Tl2CuCdScTe4 (P3m1) by r²SCAN → net magnetic moment μ 0.00 Bohr magnetons per atom
Ti₃Cu (No. 123) by r²SCAN → volume 16.0 Å3/atom; vs experimental value: volume 15.53 Å³/atom (diffraction)
Li₆Zn₁₃O₁₆ (No. 218) by r²SCAN → ⟨ħω_LO⟩ 68 meV, ε∞ (polaron model input) 3.87, static dielectric constant ε0 in the Fröhlich polaron model 9.0
Sc₃Se₄ (No. 12), start: r²SCAN by G₀W₀@r2SCAN → hot-electron lifetime at 2 eV (G0W0) 1.7 fs, mean free path for inelastic scattering of 2 eV electrons at the G0W0 level 0.2 nm, G0W0 hole lifetime at 2 eV 20.6 fs, inelastic mean free path (IMFP) of 2 eV holes from G₀W₀ 6.5 nm, mean free path for inelastic scattering of 5 eV electrons at the G0W0 level 1.1 nm
VMo (Fd-3m), spin-orbit: if heavy by r²SCAN → ωln 19.5 meV, clean-limit London penetration depth (r2SCAN, with any spin-orbit correction) 32 nm, ξ_clean (r²SCAN, incl. spin-orbit coupling correction, if any) 2573 nm, electron–phonon coupling constant times mean square phonon energy (r2SCAN, including any spin–orbit correction) 250 meV²
Cu₇Zn₂Al (No. 38) by r²SCAN → formation energy -0.13 eV/atom
CdTeSe (No. 198) by r2SCAN+rVV10 → formation energy -0.38 eV/atom
AgHg4Br5 (Imm2) by r2SCANh → net magnetic moment μ 0.00 Bohr magnetons per atom
In3SeS3 (R3m), wavelength: 555, thickness: 200 by PBEsol, for the best-conducting or the mean polarisation → photon energy at which the imaginary part of the interband dielectric function reaches 1 (highest-conductivity polarization or polarization average) 1.15 eV
Sn₂₃O₄₄ (No. 10) by r²SCAN → formation energy -1.81 eV/atom
VPt₃ (No. 194), double counting: fixed, bands: r2scan, kelvin: 600 by r2SCAN+DMFT at 600 K with a fixed double counting (remark: with mostly assumed scattering) → S²σ (paramagnetic, DMFT, T = 600 K) 0.1 μW/(cm K²), κel (DMFT, PM phase, T = 600 K) 28.1 W/m·K
HoOsB₂ (No. 62) by linear response in r2SCAN → dimensionless e-ph coupling constant 0.61
K₃Cu₅Se₅ (No. 20) by r2SCAN+rVV10 → net magnetic moment μ 0.00 Bohr magnetons per atom
stannite Cu₂CdSiTe₄ by HSE → calculated bandgap energy 1.30 eV
TbBeGeH (P4/nmm) by r²SCAN → modulus of rigidity 64 GPa, Young's modulus E 156 GPa
zinc germanium arsenide (No. 33) by Boltzmann equation in r2SCAN → off-diagonal share of the lattice thermal conductivity at 300 K from r2SCAN Boltzmann transport 1.17 %, anisotropy factor κ_lat(max)/κ_lat(min) at T = 300 K from the BTE with the r2SCAN meta-GGA 1.03, r2SCAN BTE phonon thermal conductivity κph in the direction of poorest heat conduction at 300 K 16.45 W/m·K, mean fractional phonon linewidth at T = 300 K from r²SCAN Boltzmann transport calculations 0.70 %, Tr(κL)/3 (r2SCAN, T = 300 K) 16.7 W/m·K; vs experimental value: ZnGeAs2 (I-42d): thermal conductivity 0.11 W/(cm K) (300 K)
Zr₈Re (No. 148) by PET-MAD, in a cluster expansion on structures that the potential relaxed and DFT didn't → disordering temperature from a cluster expansion fitted to a machine-learning potential 770 K, temperature of complete disorder from a cluster expansion fitted to a machine-learned potential 820 K, anti-site defect concentration at T = 1000 K (MLIP-trained CE) 88.8 %, energy of ordering from the cluster expansion of a machine-learned force field 50 meV per atom
ScAl₁₈N₁₇ (No. 156) by r²SCAN → bulk elastic modulus 187 GPa
LiIn2PTe2 (I-4m2) by r2SCAN+rVV10 → modulus of rigidity 16 GPa, Young's modulus E 41 GPa
Hf₆Al₇(011̄2) surface (No. 166) by r²SCAN → work function φ 3.94 eV
ordered Hf₀.₇₅Ti₀.₂₅ (No. 187) by r²SCAN → charge-current spin polarization Pj (majority spin positive) 13 %, smallest principal value of the plasma frequency tensor 2.76 eV, max. eigenvalue of the ωp tensor 2.86 eV, ρλ product 20.6 10⁻¹⁶ Ω m², resistivity × electron MFP, best axis 20.2 10⁻¹⁶ Ω m², ρ0λ along the worst transport axis 20.9 10⁻¹⁶ Ω m²
wurtzite AlN (P63mc), temperature: 300 by r²SCAN → lattice thermal conductivity along [001] at 300 K obtained by solving the BTE with r2SCAN force constants 311.84 W/m·K; vs experimental value: thermal conductivity 285 W/(m K) (295 K)
NaAg₃Zn₂Si₂Se₈ (No. 81), donors: 10, acceptors: 10, bias: 0.3 by Kwant, on bands from HSE06 with spin-orbit coupling → tunnel current density J_tun at a reverse voltage of 0.3 V 2.8 log₁₀ of A/cm², tunnelling resistance at zero bias -2.1 log₁₀ of Ω cm², peak tunnelling current density under forward bias 0.4 log₁₀ of A/cm²
AlSnGeSb (No. 160) by HSE → calculated bandgap energy 0.71 eV